Computed values

As measured, CuLaO3 (R-3c) has a volume of 11.54 Å³/atom (diffraction).
Q: What does r2SCAN+rVV10 give for rhombohedral perovskite CuLaO3?
A: The volume is 11 Å3/atom.

Q: What does r²SCAN give for MoCuPb2O6 (space group C2/c)?
A: The volume is 18 Å3/atom.

Q: What does r²SCAN give for Ru5W2B3 (space group Cmc2_1)?
A: The volume is 12 Å3/atom.

As measured, FeO2 (P1) has a volume of 14.21 Å³/atom (diffraction).
Task: estimate the r²SCAN result for rutile-type FeO2.
Answer: volume 10 Å3/atom

Experiment gives Cu2Y (Imma) a volume of 18.07 Å³/atom (diffraction).
Task: estimate the GGA-PBE result for Cu2Y (space group P6/mmm).
Answer: volume 19 Å3/atom

Q: What does r2SCAN+rVV10 give for AgKCs2O2 (space group Pnnm)?
A: The volume is 25 Å3/atom.

Task: estimate the r²SCAN result for MgTa2Ni9 (space group R-3m).
Answer: volume 12 Å3/atom

Q: What does r²SCAN give for GaRh2USi (space group P4/nmm)?
A: The volume is 17 Å3/atom.

Task: estimate the r2SCAN+rVV10 result for Hg2S (space group Pnma).
Answer: volume 25 Å3/atom

Q: What does r²SCAN give for CuLiSe (space group Pnma)?
A: The volume is 19 Å3/atom.

Q: What does r2SCAN+U give for FeLaSiO5 (space group C2/c)?
A: The volume is 12 Å3/atom.

Q: What does r2SCAN+rVV10 give for SrY2PdO5 (space group P4/mbm)?
A: The volume is 13 Å3/atom.